We ran DFT (PBE) on Pb4Nb2O9 [P-3m1] and found that its electron effective mass m* is 0.67 mₑ.
When tetragonal NbTiB$_{2}$ [P4/mmm] is calculated with PET-MAD-S 1.6 (machine-learned potential), the elastic constant C$_{44}$ is 105.2 GPa, the Voigt-Reuss-Hill Poisson ratio ν$_{VRH}$ is 0.226, the aggregate compressional wave velocity V$_{P}$ is 8.031 km/s, the polycrystalline shear wave velocity is 4.778 km/s and the θ$_{D}$ from the mean sound velocity is 687.5 K.
We ran DFT (PBEsol) on tetragonal SnSi$_{5}$ [I$\bar{4}$m2] (on the lattice of GeSi5) and found that its lowest zone-center optical phonon frequency (negative if imaginary) is 63.32 cm^-1.
When tetragonal GaRu$_{3}$ [I4/mmm] is calculated with DFT (PBEsol), the volume per atom is 13.5 Å^3/atom.
When rhombohedral Al$_{3}$InO$_{6}$ [R3] (+3% biaxial strain in the (11-20) plane, other dimensions held) is calculated with HSE06@PBE, the computed bandgap energy is 4.95 eV.
We ran SevenNet-0 (machine-learned potential) on trigonal Mn$_{2}$CaAs$_{2}$ [P$\bar{3}$m1] (-1% biaxial strain in the (0001) plane) and found that its energy difference ΔE with respect to the unstrained lattice is 0.889 meV per atom and its direction-averaged in-plane stress σ$_{ip}$ (positive for tension) is -0.751 GPa.
We ran PBE+D3(BJ) on WSTe [P63mc] and found that its heat of formation is -0.47 eV atom⁻¹.
When SrMg2Tl [P4/mmm] is calculated with PET-MAD-S 1.6 (machine-learned potential) (remark: doubtful: it relaxed to a cell whose proportions differ from the given one's by over 8%), the volume per atom is 29.3 Å^3/atom.
We ran DFT (PBEsol) on rhombohedral Cd$_{2}$SSe [R$\bar{3}$m] and found that its ρ$_{calc}$ is 6.613 g/cm³, its mean NN distance is 2.745 Å, its lattice constant a is 3.903 Å, its c-axis lattice parameter is 19.18 Å and its average distance from the Cd site to its 6 nearest neighbors is 2.763 Å.
We ran DFT (PBEsol) on hexagonal Fe$_{4}$MnNb [P$\bar{6}$m2] and found that its computed bandgap energy is 0.00 eV.
We ran DFT (PBE) on BiPd [P21/c] and found that its volume per atom is 21.9 Å^3/atom. Experimentally, BiPd (P63/mmc) has a volume of 22.04 Å³/atom (diffraction).
We ran DFT (PBE) on orthorhombic Ni$_{2}$RuIrZr$_{2}$Si$_{4}$ [C222] and found that its density of electronic states g(E) within roughly 0.2 eV on either side of the Fermi level is 0.522 states/eV per atom.
When tetragonal zirconium titanate [I$\bar{4}$m2] (+1.5% biaxial strain in the (001) plane) is calculated with HSE06 hybrid DFT, the computed min. direct gap is 3.814 eV. Experiment gives unstrained ZrTiO4 (alloy, Pbcn) a band gap of 3.65 eV (diffuse reflectance at room temperature).
We ran TPSS on cubic SrTiO3 [Pm-3m] (at 6 GPa) (remark: doubtful) and found that its m$_{h}$* (harmonic average over directions) is 1.108 mₑ.
When ThFe2 [Fd-3m] (at 9 GPa) is calculated with DFT-LDA, the density of electronic states g(E) within roughly 0.2 eV on either side of the Fermi level is 1.571 states/eV per atom, the DOS spin polarization near E$_{F}$ is -48.66 % and the largest local spin magnetic moment μ$_{spin}$ is 1.436 μB.
When hexagonal disodium selenide [P6$_{3}$/mmc] (on the lattice of Na2S) is calculated with PBE+D4, the VRH shear modulus G is 17.21 GPa, the Hill Young's modulus E$_{H}$ is 45.59 GPa, the elastic constant C$_{11}$ is 82.44 GPa, the elastic constant C$_{12}$ is 58.40 GPa and the elastic constant C$_{13}$ is 23.03 GPa.
When Cd2PI [P3m1] (+3% uniaxial strain along [11-20], other dimensions held) is calculated with DFT-LDA (remark: without LO-TO splitting), the highest phonon wavenumber at q = 0 (without LO–TO splitting) is 304 cm^-1.
When ScCo4Si [P-6m2] is calculated with DFT (PBE), the lattice constant a is 4.888 Å, the c-axis lattice parameter is 3.780 Å, the ρ$_{calc}$ is 6.555 g/cm³, the mean NN distance is 2.436 Å, the smallest first-neighbour distance of cobalt is 2.359 Å and the maximum first-shell Co–neighbour separation r$_{max}$ is 2.444 Å.
We ran DFT-LDA on cubic Cd$_{4}$Se$_{3}$S [Pm$\bar{3}$m] (on the lattice of Sn4Se3S) (remark: doubtful) and found that its density of electronic states g(E) within roughly 0.2 eV on either side of the Fermi level is 0.236 states/eV per atom.
We ran r2SCAN meta-GGA on orthorhombic GeZrO$_{3}$ [Amm2] and found that its m$_{h}$* (harmonic average over directions) is 0.845 mₑ.
We ran DFT (PBE) on tetragonal InSc$_{2}$YN$_{4}$ [I$\bar{4}$m2] and found that its lattice constant a is 4.679 Å, its c-axis lattice parameter is 9.338 Å, its ρ$_{calc}$ is 5.681 g/cm³, its mean NN distance is 2.264 Å, its smallest first-neighbour distance of nitrogen is 2.221 Å and its maximum first-shell N–neighbour separation r$_{max}$ is 2.447 Å.
We ran DFT (PBE) on HgZnS2 [P3m1] (remark: doubtful: the gap is so narrow that the bands may be crossed or inverted) and found that its computed bandgap energy is 0.14 eV.
When rhombohedral AlGaO$_{3}$ [R$\bar{3}$] (+1.6% biaxial strain in the (0001) plane) is calculated with DFT (PBE), the out-of-plane strain normal to (0001) is -0.909 %.
When orthorhombic Al$_{8}$SrBa [Cmmm] (-0.8% uniaxial strain along [100]) is calculated with DFT-LDA, the computed bandgap energy is 0.00 eV.